Simulation summary

DFT-LDA predicts that tetragonal Sc2Ni3MnGe4 in P-4m2 (constrained to the Y2Ni3MnGe4 lattice) (remark: doubtful) has a net magnetic moment μ of 0.20 μB/atom.
r2SCAN meta-GGA predicts that tetragonal U3Si2C2 in I4/mmm has a net magnetic moment μ of 0.72 μB/atom.
r²SCAN-L predicts that monoclinic Hf2TiPd2Ni2Sb4 in Pm (at p = 8 GPa) has a calculated energy band gap of 0.00 eV.
DFT (PBEsol) gives tetragonal Ta2Ir12AlGa in I4/mmm a ΔHf of -0.47 eV per atom.
r²SCAN+D3(BJ) predicts that scheelite LuNbO4 has a hole conductivity effective mass (directional harmonic mean) of 2.026 m0.
r2SCAN meta-GGA predicts that RuAl3 in P63/mmc has a lattice parameter a of 4.206 Å, a lattice parameter c of 7.949 Å, a density ρ of 4.965 g/cm3, an average nearest-neighbor distance ⟨dNN⟩ of 2.521 Å, a distance from ruthenium to the closest atom in its first coordination shell of 2.428 Å and a longest Ru bond length in the first coordination shell of 2.783 Å.
HSE06 hybrid DFT predicts that rhombohedral BiAlO3 (under uniaxial strain of -1.2% in the [11-20] direction) has an avg. transverse strain εT of 0.388 %.
DFT (PBEsol) predicts that monoclinic Sr2CuPBi in P21/m has a lowest q = 0 optical phonon frequency ν_opt (minus sign if imaginary) of 32.26 cm^-1.
r2SCAN meta-GGA predicts that tetragonal Mg5La in P4/mmm has a density ρ of 2.863 g/cm3, an average nearest-neighbor distance ⟨dNN⟩ of 3.141 Å, a lattice parameter a of 3.564 Å, a lattice parameter c of 11.89 Å and an average La-site bond length (14 nearest neighbors) of 3.602 Å.
r2SCAN meta-GGA predicts that trigonal HgSiSe in P3m1 (at p = 1 GPa) (remark: doubtful) has a lattice parameter c of 5.776 Å.
r2SCAN meta-GGA predicts that YV2Ru3 in P4/mmm (at 9 GPa) has a cell volume per atom of 14.8 A^3/atom.
DFT-LDA gives Ba2YAgO4 in P4/mmm (at 5 GPa) a cell volume per atom of 18.1 A^3/atom.
DFT (PBEsol) gives monoclinic Al5Ga3P6Sb2 in Cm a hole conductivity effective mass (directional harmonic mean) of 0.249 m0.
HSE06 hybrid DFT gives Lu3RuGa2Zn3 in P-62m a density of states N(E) averaged over approximately EF ± 0.2 eV of 0.685 states/eV per atom, a G_Hill of 35.28 GPa, a polycrystalline Young's modulus (Hill) of 92.55 GPa, a C11 of 123.9 GPa, a C12 of 54.57 GPa and a C13 of 70.27 GPa.
rVV10 predicts that orthorhombic MnO3Cl in Cmc21 has a calculated minimum vertical band gap of 1.705 eV.
DFT (PBEsol) predicts that TiCu5 in F-43m has an isotropic Poisson ratio (VRH) of 0.311, an aggregate compressional wave velocity VP of 5.569 km s⁻¹, a polycrystalline transverse sound velocity of 2.915 km s⁻¹ and a Debye temperature from elastic constants of 420.1 K.
r2SCAN meta-GGA gives orthorhombic Zr3PbC in Cmcm (biaxial ε∥ = +0.8%, (010) plane) a longest C bond length in the first coordination shell of 2.359 Å and a strain perpendicular to the (010) plane of -1.118 %.
DFT (PBEsol) predicts that hexagonal InGaS3 in P61 has an electron band mass of 0.21 m0.
r²SCAN+D4 predicts that triclinic C6H6In2I2Se4 in P-1 (at p = 1 GPa) has an electron band mass of 0.62 m0.
DFT (PBEsol) predicts that cubic BaPt4Ag in F-43m has a density of states N(E) averaged over approximately EF ± 0.2 eV of 0.538 states/eV per atom, a G_Hill of 48.39 GPa, a polycrystalline Young's modulus (Hill) of 131.1 GPa, a C11 of 205.9 GPa, a C12 of 123.4 GPa and a C44 of 53.84 GPa.
PET-OMAD-S (machine-learned potential) gives rhombohedral In3Ga5As8 in R3m (ordering with R3m symmetry, 25% of pairs unlike) an E − E(R3m order, 38% unlike pairs) of -0.072 meV atom⁻¹.
DFT (PBEsol) gives Pb2MgSn3S6 in C2/m a cell volume per atom of 23.7 A^3/atom.
r2SCAN meta-GGA predicts that scheelite-type ScVO4 (biaxial ε∥ = -1%, (001) plane) has a cell volume per atom of 10.4 A^3/atom. Experiment gives unstrained ScVO4 (I41/amd) a volume of 11.79 Å³/atom (296 K, diffraction).
HSE06 hybrid DFT gives tetragonal AlB4N5 in I-4 (under uniaxial strain of -1.5% in the [001] direction) a cell volume per atom of 6.6 A^3/atom.